r2SCAN+D4 gives AlSe<sub>2</sub> (P-1, #2) a computed band gap of 1.26 eV.

BLYP+SOC predicts that SnMgPb<sub>2</sub>Te<sub>4</sub> (P4mm, #99) has a computed band gap of 0.00 eV.

rVV10 gives Al2SnSe (I-42d) (+2% biaxial strain in the (110) plane) a computed band gap of 0.58 eV.

DD-PBE0 predicts that ordered AlAs<sub>0.5</sub>Sb<sub>0.5</sub> (P-4m2, #115) (under uniaxial strain of -1% in the [110] direction) has a computed band gap of 1.11 eV.

When unstrained Ir (Fm-3m) is measured, the band gap is 0 eV (a metal, no gap). HISS gives fcc Ir (Fm-3m) (-0.8% uniaxial strain along [110]) a computed band gap of 0.00 eV.

HSE06 gives In<sub>3</sub>CoNi<sub>2</sub> (Cmmm, #65) a computed band gap of 0.00 eV.

LC-ωPBE predicts that CsNaLiLaI6 (R3) has a computed band gap of 9.45 eV.

GW (G0W0@HSE06) gives MgSrAsH (P3m1, #156) a computed band gap of 2.78 eV.

In the lab, unstrained ZnGeN2 (Pna21) shows a band gap of 3.2 eV (powder, diffuse reflectance at room temperature). PBEsol predicts that orthorhombic ZnGeN2 (Pna21) (+2.25% biaxial strain in the (001) plane) has a computed band gap of 1.64 eV.

RS-DDH predicts that F (Fmmm) (at 3 GPa) has a computed band gap of 9.76 eV.

HSE06 gives PbAg<sub>2</sub>SrS<sub>4</sub> (I-42m, #121) (under uniaxial strain of +1.5% in the [100] direction) a computed band gap of 0.00 eV.

OFR2 gives NiRh<sub>2</sub>MgC (P4/mmm, #123) ((110) biaxial strain, ε = -0.8%) a computed band gap of 0.00 eV.

HISS gives SbRuO3 (R3c, #161) (at the lattice parameters of SbCrO3) a computed band gap of 0.00 eV.

LDA predicts that AgHS (Aem2, #39) (under biaxial strain of +1.5% in the (100) plane, other dimensions fixed) (remark: doubtful: it relaxed to a cell whose proportions differ from the given one's by over 8%) has a computed band gap of 1.69 eV.

HSE06+D3(BJ) gives Zn<sub>4</sub>TeSeCl<sub>4</sub> (C2/m, #12) (remark: doubtful: it relaxed to a cell whose proportions differ from the given one's by over 8%) a computed band gap of 0.28 eV.

LDA gives In2SnS (I-42d) (+1.5% biaxial strain in the (001) plane, other dimensions held) a computed band gap of 0.00 eV.

HSE06 gives SnZnAu2S4 (I-42m) a computed band gap of 0.38 eV.

HSE06 gives AlMn<sub>4</sub>Nb (F-43m, #216) a computed band gap of 0.00 eV.

HSE06 gives WCsBr<sub>6</sub> (R-3m, #166) ((0001) biaxial strain, ε = +1.5%) a computed band gap of 0.00 eV.

B1WC gives SnLiNO (R3m, #160) (at the lattice parameters of LiGeNO) a computed band gap of 2.79 eV.

HSE12s predicts that Pt<sub>3</sub>Ru (Pmmm, #47) has a computed band gap of 0.00 eV.

Measurements on KGaSnS4 (cubic, Pa-3) find a band gap of 2.1 eV. DD-RSH-CAM gives KGaSnS4 (I-4) a computed band gap of 4.40 eV.

In experiments on As2S3 (P21/c), the band gap is 2.5 eV (monoclinic). r2SCAN+D3(BJ)-ATM gives orpiment (As<sub>2</sub>S<sub>3</sub>) a computed band gap of 2.15 eV.

CAM-B3LYP predicts that Al<sub>4</sub>ZnCdO<sub>8</sub> (F-43m, #216) has a computed band gap of 8.36 eV.